DFT results

crystal  symmetry  case  theory  remark  result  observed
hexagonal LaY2  P-6m2  ε_[11-20] = -1.2%, uniaxial  DFT-PBE  -  average volume per atom 34 Å³ per atom  -
orthorhombic La3TiBi2O9  Cmmm  -  DFT (LDA)  -  computed bandgap energy 0.0 eV  -
tetragonal La2CoO4  I4/mmm  -  TPSS  -  magnetization M 0.2 μB/atom  -
trigonal SnTiSe4  P-3m1  -  DFT-PBE  doubtful: it includes the strain energy of another functional's geometry  formation enthalpy -0.7 eV per atom  -
trigonal RuNb4VN6  P3m1  -  DFT-PBEsol  -  average volume per atom 10 Å³ per atom  -
orthorhombic RuNbO4  Cmmm  -  DFT-PBE  without LO-TO splitting  maximum zone-center phonon frequency (no LO-TO splitting) 662 1/cm  -
cubic ordered Mg0.5Zn0.5Al2O4  F-43m  -  DFT-PBE  -  electron effective mass m* 0.36 m_0  -
SnSi3  R3m  -  GW (G₀W₀@PBE)  -  computed lowest direct band-gap energy E_dir 0.810 eV  -
ZrSSe  -  freestanding sheet  DFT-PBE  -  lowest ω_opt(Γ) (< 0 if imaginary) 55.36 1/cm  -
zinc-blende GaAs  F-43m  -  LAK  -  bulk modulus 67 GPa  bulk modulus = 74.8 GPa (single crystal, 300 K, from single-crystal elastic constants)
monoclinic ordered Mg0.75Zn0.25S  Cm  -  DFT-PBEsol  -  average volume per atom 22 Å³ per atom  -
hexagonal BN  P-6m2  at 0.5 GPa  rev-vdW-DF2  -  average volume per atom 9 Å³ per atom  BN (F-43m) at ambient pressure: volume = 5.91 Å³/atom (diffraction)